[HSE06 hybrid DFT] ordered Zr0.5Ti0.5O2, (100)-cut slab, thickness ~10 Å, S replacing the outermost O atoms: calculated energy gap = 3.81 eV
[GW (G0W0@PBE)] ordered LiSe0.25S0.75 in P3m1, no. 156: calculated energy gap = 2.04 eV
[DFT (PBE)] Ta2WN3 in P-62m: calculated energy gap = 0.00 eV
[DFT (PBE)] ordered In0.8Ga0.2Sb in I-4m2, no. 119: calculated energy gap = 0.00 eV; vs expt.: In0.8Ga0.2Sb (alloy, F-43m): band gap 0.23 eV (polycrystal, 300 K, electrical and optical)
[HSE06@PBE] LaAlH6 (11-20) in R-3m, no. 166, 12.9 Å thick: calculated energy gap = 3.27 eV
[HSE06@PBE] ordered In0.5Al0.5P0.25As0.75 (010) in Cm, no. 8, 4.1 Å thick: calculated energy gap = 2.44 eV
[PBE+D3(BJ)] rock-salt AgBr in Fm-3m, (001) surface, 11.7 Å film: calculated energy gap = 0.90 eV; vs expt.: bulk AgBr (Fm-3m): band gap 2.71 eV (indirect)
[DFT (PBEsol)] rhombohedral GeTe (11-20), 16.6 Å thick: calculated energy gap = 0.55 eV; vs expt.: bulk GeTe (R3m): optical gap 0.8 eV (crystalline, approximate absorption edge, probably Burstein-shifted above the true gap)
[MS2] FeScInS4 in Imma, no. 74: calculated energy gap = 0.00 eV
[DFT (PBEsol)] zinc-blende CdS in F-43m, (110) surface, 14.4 Å film: calculated energy gap = 1.41 eV; vs expt.: bulk CdS (sphalerite, F-43m): band gap 2.42 eV (298 K)
[r2SCAN meta-GGA] L12 FePd3 in Pm-3m, (111) surface, 9.0 Å film: calculated energy gap = 0.00 eV; vs expt.: bulk FePd3 (Pm-3m): band gap 0 eV (a metal, no gap)
[r2SCAN meta-GGA] Na2Zn in I4/mcm, no. 140: calculated energy gap = 0.00 eV
[PBE+D3(BJ)] Ga3Al3As2P4 in Cm, no. 8: calculated energy gap = 1.41 eV
[DFT (PBE)] 4H-SiC in P63mc, (10-10) surface, 10.7 Å film, hydrogen-capped: calculated energy gap = 2.56 eV; vs expt.: bulk SiC (4H, P63mc): band gap 3.26 eV (indirect)
[DFT (PBEsol)] HfZrO4 in P21, (001) surface, 5.2 Å film: calculated energy gap = 2.98 eV
[DFT (PBEsol)] Na3BSe3 in C2/c: calculated energy gap = 1.97 eV
[DFT (PBE)] Li9Al4 (001) in C2/m, no. 12, 15.5 Å thick: calculated energy gap = 0.00 eV
[PW91] wurtzite MgTe in P63mc, (11-20) surface, 20.5 Å film: calculated energy gap = 2.55 eV; vs expt.: bulk MgTe (β, wurtzite, P63mc): band gap 3.49 eV (direct)
[HSE06+D3(BJ)-ATM] ordered Mg0.75Zn0.25O in R-3m, no. 166: calculated energy gap = 4.88 eV
[HSE06@PBE] Al3P2As in Imm2, (100) surface, 11.8 Å film: calculated energy gap = 1.90 eV
[vdW-DF] CoCuTe4 in P2_1/c, no. 14: calculated energy gap = 0.00 eV
[PBE+D4] Bi2Te3 in R-3m, no. 166, 2D slab, 3-layer stack: calculated energy gap = 0.46 eV; vs expt.: Bi2Te3 (R-3m): band gap 0.1 eV (film, 2 layers, Scanning tunnelling spectroscopy)
[HSE06 hybrid DFT] ordered TlGaSe0.5S1.5 in Pma2, no. 28: calculated energy gap = 1.10 eV
[optB88-vdW] FeCoNi in Imm2, (100) surface, 6.0 Å film: calculated energy gap = 0.00 eV